Computed values

With r²SCAN, we obtain for the beta-tungsten monoboride(111) surface (Cmcm, no. 63) a surface formation energy of 2.32 J/m2.
With r²SCAN, we obtain for neodymium platinum oxide (Nd2Pt2O7) (Fd-3m, no. 227) (remark: 4f moments left out) a total magnetic moment per atom of 0.00 μB per atom.
Calculations on AuGaSe2 (Cc) with HSE06 yield a calculated lowest direct bandgap of 2.13 eV.
Calculations on As2Cl (C2/m, no. 12) with r2SCAN+rVV10 yield a total magnetic moment per atom of 0.00 μB per atom.
With r2SCAN+rVV10, we obtain for Li2AcIn intermetallic (Fm-3m, no. 225) a total magnetic moment per atom of 0.00 μB per atom.
Experimentally, Ba3(BO3)P (P63/mmc) has a volume of 22.13 Å³/atom (diffraction). Calculations on Ba3(BO3)P (P63/mmc) with r²SCAN yield an average volume per atom of 22.4 Å^3/atom.
With r2SCAN+rVV10, we obtain for sodium tin selenide (Na2SnSe3) (P21/c, no. 14) an incompressibility of 18 GPa.
With r2SCAN+rVV10, we obtain for the (010) face of bismuth indium oxide (BiInO4) (Cmmm, no. 65) a surface formation energy of 0.82 J/m2.
Calculations on CoC6H2O4N2·4H2O (C2/c, no. 15) with r2SCAN+rVV10 yield a largest atomic magnetic moment of 2.58 μB, a spontaneous magnetization of 0.00 T and an energy by which FM order is favored over the best competing order of -2 meV per magnetic atom.
Experimentally, Cu2CdSnS4 (I-42m) has a density of 4.75 g/cm³ (tetragonal). With r²SCAN, we obtain for stannite Cu2CdSnS4 (I-42m) a mass per unit volume of 4.75 g/cc and an energy relative to the most stable decomposition products of 6 meV per atom.
With diffusion Monte Carlo on cohesion (with LDA's fixed nodes), we obtain for chalcopyrite zinc silicon diphosphide (I-42d, no. 122) a DMC atomization energy per atom of 3.48 eV atom⁻¹.
Calculations on K2MgGeSe4 (I-42m) with r2SCAN+rVV10 yield a shear modulus G of 17 GPa and an E-modulus of 42 GPa.
Calculations on CuHfGeAs (P4/nmm, no. 129) with r²SCAN yield a mass per unit volume of 9.89 g/cc, an energy relative to the most stable decomposition products of 19 meV per atom, a cohesive energy of the solid of 4.81 eV atom⁻¹ and a N(EF) of 0.13 per eV per atom.
Calculations on lutetium bismuth oxide (LuBi3O6) (R-3, no. 148) with r²SCAN yield an average volume per atom of 16.9 Å^3/atom.
Calculations on ZrK2Ge2O7 (C2/c, no. 15) with r²SCAN yield an incompressibility of 66 GPa.
When V4O7 (P-1) is measured, the Curie-Weiss temperature is -20 K (fit above the metal-insulator transition). Calculations on tetravanadium heptoxide (V4O7) (P-1, no. 2) (transition: either) with HSE06 fit to orders yield a Curie–Weiss temperature ΘCW from a spin-model fit to HSE06 energies of magnetic orders of 34 K.
Experiment gives PdMn (P4/mmm) a volume of 14.84 Å³/atom (diffraction). Calculations on L10 PdMn with r²SCAN yield an average volume per atom of 14.7 Å^3/atom.
Calculations on elpasolite ScKCs2Cl6 (Fm-3m, no. 225) with r²SCAN yield an incompressibility of 20 GPa.
With r²SCAN, we obtain for SiI2Cl (C2/m, no. 12) an incompressibility of 4 GPa.
With r2SCAN+rVV10, we obtain for mercury zinc telluride (Hg2ZnTe3) (Cc, no. 9) an incompressibility of 46 GPa.
As measured, Ta2C (P-3m1) has a band gap of 0 eV (a metal, no gap). With PBEsol+DMFT at 600 K with a fixed double counting, paramagnetic, we obtain for alpha-ditantalum carbide a gap in the paramagnetic DMFT spectral function of 0.0 eV, a DMFT mass renormalization of 1.06, a Sommerfeld coefficient γ per formula unit from DMFT of 1.7 mJ/(mol K²), a highest DMFT-calculated instantaneous local moment along the quantization axis of 1.64 μB and a largest long-lived local moment along one axis in paramagnetic DMFT of 0.00 μB.
Experimentally, CuC2H3PO3·H2O (P21/c) has a volume of 10.57 Å³/atom (293 K, diffraction). With r2SCAN+U+rVV10, we obtain for CuC2H3PO3·H2O (P21/c) an average volume per atom of 10.0 Å^3/atom.
With r2SCAN+rVV10, we obtain for the (01-1) face of calcium arsenide (CaAs3) (P-1, no. 2) a WF of 4.73 eV.
With r2SCAN+U, we obtain for calcium manganese fluoride (CaMnF5) (C2/c, no. 15) a mass per unit volume of 3.11 g/cc and an energy relative to the most stable decomposition products of -3 meV per atom.
Calculations on the (221) face of gadolinium aluminum oxide (Gd3AlO6) (Cmc21, no. 36) with r²SCAN (remark: may be polar) yield a surface formation energy of 1.26 J/m2.
With r²SCAN, we obtain for Y3InO6 (Ia-3) an E_f of -3.34 eV atom⁻¹.
Calculations on the (100) face of FePd15Sn4 intermetallic (P4/mmm, no. 123) with r²SCAN yield a surface formation energy of 1.59 J/m2.
As measured, GaAs (F-43m) has a bulk modulus of 75.4 GPa (zincblende). With r2SCAN+rVV10, we obtain for zinc-blende GaAs (F-43m) an incompressibility of 75 GPa.
With DD-r2SCANH with spin-orbit coupling, we obtain for MgAg2SiSe4 (I-4, no. 82) an Eg^dir − Eg (DD-r2SCANH) of 0.05 eV.
With HSE06, we obtain for Au2CdSiSeS3 (Cm, no. 8) an average volume per atom of 23.4 Å^3/atom.
With HSE06, we obtain for Ga2Ag2SeS3 (C2, no. 5) a total magnetic moment per atom of 0.00 μB per atom.
With r²SCAN, we obtain for calcium digermanide (CaGe2) (P-3m1, no. 164) a shear modulus G of 34 GPa and an E-modulus of 85 GPa.